DFT results

Within r²SCAN, Mg5Ga2 [Ibam] is found to have a formation energy per atom of -0.1 eV per atom. In experiments on it, the formation enthalpy is -76.3 kJ/mol (referred to solid Mg and solid Ga). Within r2SCAN+U, K2MnO4 [Pnma] is found to have a formation energy per atom of -1.7 eV per atom. As measured, K2MnO4 (Pnma) has a formation enthalpy of -1180 kJ/mol (orthorhombic). Sr2MgIrO6 [I4/m] was studied in r2SCAN+rVV10, where its formation energy per atom equals -2.4 eV per atom. Within r²SCAN, ZrPdAgIn [F-43m] is found to have a formation energy per atom of -0.5 eV per atom. MgTiSiO5 [C2/c] was studied in r2SCAN+U, where its formation energy per atom equals -3.2 eV per atom. Within HSE06+D3, Tl2ZnSe4 [Fd-3m] is found to have a formation energy per atom of -0.3 eV per atom. Within r²SCAN, LaPd2Al2 [P4/nmm] is found to have a formation energy per atom of -0.9 eV per atom. Within r2SCAN+rVV10, BaFeON [P31] is found to have a formation energy per atom of -1.5 eV per atom. CsAgCd3Te4 [C222] was studied in r2SCAN+rVV10, where its formation energy per atom equals -0.6 eV per atom. Within r2SCAN+U, Li2MnO3 [P31m] is found to have a formation energy per atom of -2.1 eV per atom. Experimentally, Li2MnO3 (C2/m) has a formation enthalpy of -1230 kJ/mol, or -2.13 eV/atom (powder, quoted experimental value). EuBi3O4Cl3 [I4mm] was studied in r2SCAN+rVV10, where its formation energy per atom equals -1.9 eV per atom. CsAgF6 [R-3m] was studied in r²SCAN, where its formation energy per atom equals -1.5 eV per atom. NaTi2VO6 [Amm2] was studied in r²SCAN, where its formation energy per atom equals -2.9 eV per atom. Within HSE, Lu2Hf2O7 [P1] is found to have a formation energy per atom of -3.6 eV per atom. carbonyl sulfide (COS) [R3m] was studied in rev-vdW-DF2, where its formation energy per atom equals -0.5 eV per atom. Within r2SCANh, wurtz-kesterite Li2ZnSnS4 is found to have a formation energy per atom of -1.1 eV per atom.